Computed values

Q: What does DFT-PBEsol give for In6P5As (P3m1)?
A: The atomic volume is 26 Å^3/atom.

Task: estimate the DFT-PBEsol result for InGa2SbBi2 (No. 156) ((0001) biaxial strain, ε = -0.75%).
Answer: atomic volume 32 Å^3/atom

Q: What does DFT-PBEsol give for NaH2AlCO5 (No. 74)?
A: The atomic volume is 10 Å^3/atom.
In experiments on it, the volume is 9.84 Å³/atom (diffraction).

Task: estimate the MACE-MPA-0 (machine-learned potential) result for the magnesium cadmium zinc oxide MgCdZn2O4 (No. 38) (uniaxial strain ε = +1% along [100]).
Answer: atomic volume 14 Å^3/atom